In the lab, LaS (Fm-3m) at ambient pressure shows a band gap of 0 eV (a metal, no gap). rock-salt lanthanum monosulphide (at 2 GPa) was studied in PBEsol+SOC, where its theoretical E_gap equals 0.00 eV.
orthorhombic HgSSe4 (space group Pmn2_1, orthorhombic) was studied in rev-vdW-DF2, where its theoretical E_gap equals 0.00 eV.
Experiment gives K2TeBr6 (P21/c) an optical gap of 2.17 eV (optical). Within GLLB-SC, cubic potassium hexabromotellurate(IV) is found to have a theoretical E_gap of 3.06 eV.
orthorhombic MoPt2Si3 (space group Pmc2_1, orthorhombic) was studied in LDA (VWN), where its theoretical E_gap equals 0.00 eV.
Au5Pd3Sn8 (space group P-3m1) (-0.75% biaxial strain in the (0001) plane) was studied in r2SCAN, where its theoretical E_gap equals 0.00 eV.
Within HSE06@PBE, monoclinic In2GaSe2S (space group Cm, monoclinic) is found to have a theoretical E_gap of 1.25 eV.
Within PBE+D4, In5Te3S2 (space group I4/mmm) (-4.5% uniaxial strain along [100], other dimensions held) is found to have a theoretical E_gap of 0.00 eV.
Within RPBE, hexagonal V3ReS8 (space group P-6m2, hexagonal) (at 1.5 GPa) is found to have a theoretical E_gap of 0.00 eV.
Within PBEsol, tetragonal ordered Hf0.5Ti0.5S2 (space group I4_1/amd, tetragonal) is found to have a theoretical E_gap of 1.10 eV.
Within PBEsol, trigonal Bi2Te (space group P-3m1, trigonal) (+1.5% biaxial strain in the (0001) plane) is found to have a theoretical E_gap of 0.00 eV.
In experiments on SnO2 (P42/mnm), the band gap is 3.5 eV (n-type electrode). SnO2 (space group Fd-3m) was studied in HSEsol, where its theoretical E_gap equals 3.38 eV.
Within LDA, hexagonal SbVS4 (space group P-6m2, hexagonal) (spins alternating (10-10) planes) is found to have a theoretical E_gap of 0.00 eV.